Calculated properties

At the PBE+D3(BJ) level, HfSSe (space group P-3m1) (P-3m1 order with 38% unlike pairs) shows a configurational energy relative to the ordered P3m1 structure containing 25% unlike pairs of -2.688 meV per atom.
At the SevenNet-0 (machine-learned potential) level, orthorhombic nickel germanide (+2% biaxial strain in the (001) plane) shows a strain energy E_s of 4.019 meV per atom and an average in-plane stress (tensile positive) of 2.483 GPa.
According to PBEsol, B2 MgAg (space group Pm-3m) (at 12 GPa) has an atomic volume of 15.6 Å³/atom. Experimentally, MgAg (Pm-3m) at ambient pressure has a volume of 18.00 Å³/atom (diffraction).
According to PBE, ordered Sc₀.₅In₀.₅N (space group R-3m) has a bulk elastic modulus of 176 GPa.
At the PBE level, an ultrathin sheet of ordered GeS₀.₅Se₀.₅ (-2.4% biaxial strain in its plane) (remark: doubtful) shows an average electron effective mass of 0.23 m₀.
According to PBEsol, PbTaTe₃ (space group P6₃/mmc) has a crystal density of 8.860 g/cm3, a mean NN distance of 2.932 Å, an a of 7.621 Å, a c of 5.745 Å and a mean bond length between the Pb site and its 12 nearest neighbours of 3.661 Å.
According to PBE, Ba₂CaHf₃O₉ (space group Amm2) has an a of 4.163 Å, a length of lattice vector b of 5.897 Å, a c of 17.75 Å, a crystal density of 7.575 g/cm3, a mean NN distance of 2.202 Å and a shortest center-to-vertex distance in the Ba coordination polyhedron of 2.878 Å.
According to PBE, Ba₂ZrPbO₆ (space group P4/mmm) has an average electron effective mass of 0.29 m₀.
At the GW (G0W0@PBE) level, magnesium germanium nitride (space group R3m) (-1% biaxial strain in the (0001) plane) shows a calculated band gap of 1.23 eV. Measurements on MgGeN2 (Pna21) find a band gap of 4.28 eV (film, optical transmittance).
At the PBE level, ordered NaZnAs₀.₂₅P₀.₇₅ (space group P-43m) (remark: without LO-TO splitting) shows a highest Γ-point phonon frequency of 297 1/cm.
According to PBE, CoNiSi₄ (space group P4/mmm) (-1.2% biaxial strain in the (001) plane) has an out-of-plane strain normal to (001) of 1.449 %.
According to r2SCAN, Sr3ZrTi2O9 (space group P4/mmm) (+2% biaxial strain in the (110) plane) (remark: doubtful) has an orientationally averaged effective hole mass (harmonic average) of 1.724 m₀.
According to PBE, a sheet of HfMoS4 (remark: doubtful) has a net magnetization of 0.04 μB/atom.
According to WC, TiNbO₄ (space group Cmmm) has a formation energy from the elements of -3.06 eV/atom.
According to PET-OMAD-S (machine-learned potential), Sr₃Cd (space group Fm-3m) has a formation energy from the elements of -0.03 eV/atom.
According to PBEsol, ordered Ba₀.₅Sr₀.₅TiO₃ (space group P4mm) (+3% biaxial strain in the (001) plane) has an a of 4.047 Å, a c of 7.735 Å, a crystal density of 5.462 g/cm3, a mean NN distance of 2.137 Å, a shortest center-to-vertex distance in the Sr coordination polyhedron of 2.761 Å and a longest Sr bond length in the first coordination shell of 2.861 Å.
At the PBEsol level, Cs2Sn2Cl3Br3 (space group Pmm2) (-1.2% biaxial strain in the (001) plane) (remark: doubtful: the gap is so narrow that the bands may be inverted) shows an orientationally averaged effective hole mass (harmonic average) of 0.035 m₀.
At the PBE+D3(BJ) level, AlBP₂ (space group P-6m2) shows an atomic volume of 15.4 Å³/atom.
According to PBEsol, hafnium silicate (space group I-4m2) (remark: doubtful) has an average electron effective mass of 1.65 m₀.
According to PBE, CeNi₄Cd (space group F-43m) has an a of 7.088 Å, a crystal density of 9.091 g/cm3, a mean NN distance of 2.637 Å, a shortest center-to-vertex distance in the Cd coordination polyhedron of 2.936 Å and a longest Cd bond length in the first coordination shell of 3.069 Å. Experiment gives CeNi4Cd (F-43m) a = 7.069 Å (diffraction).
At the r2SCAN level, PbSi₁₁ (space group P3m1) shows a density of states N(E) averaged over approximately E_F ± 0.4 eV of 0.085 states/eV per atom.
According to MACE-MPA-0 (machine-learned potential), CdZnSSe (space group Pmc21) (-1.2% uniaxial strain along [010]) has a strain energy E_s of 0.621 meV per atom and an applied uniaxial stress (σ > 0 for tension) of -0.664 GPa.
According to LDA, ordered Hf₀.₅Ti₀.₅O₂ (space group I-4m2) has an orientationally averaged effective hole mass (harmonic average) of 2.362 m₀.
According to GLLB-SC, In₃BP₄ (space group P-43m) (at 1.5 GPa) has an average electron effective mass of 0.28 m₀.
According to PBE, ordered Hf₀.₂₅Zr₀.₇₅O₂ (space group C2/m) (remark: doubtful: it includes the strain energy of another functional's geometry) has a formation energy from the elements of -3.44 eV/atom.
According to revPBE, copper(II) sulfide (space group P4₂/mmc) (+3% biaxial strain in the (001) plane, other dimensions held) has a density of states N(E) averaged over approximately E_F ± 0.2 eV of 0.442 states/eV per atom, a Fermi velocity averaged over the Fermi surface of 5.617 10⁵ m/s, a strain energy E_s of 13.24 meV per atom and an average in-plane stress (tensile positive) of 3.417 GPa.
According to SevenNet-0 (machine-learned potential), GaI3O9 (space group P63) has a formation energy from the elements of -0.69 eV/atom.
According to HSE06@PBE, β-silicon nitride has a calculated band gap of 5.73 eV. Measurements on Si3N4 (amorphous) find a band gap of 5.0 eV (approximate value).
According to PBE, La₄InSnSi₄ (space group P4/m) has a density of states N(E) averaged over approximately E_F ± 0.2 eV of 0.454 states/eV per atom.
According to PET-OMat-S (machine-learned potential), SrEuAl₈ (space group Cmmm) has a lowest ω_opt(Γ) (< 0 if imaginary) of 66.86 1/cm.
According to PBE, La₂YLuO₆ (space group Pm) has an atomic volume of 15.0 Å³/atom.
According to PBEsol, HfVNb2N4 (space group P2/m) has a mean bond length between the V site and its 6 nearest neighbours of 2.125 Å.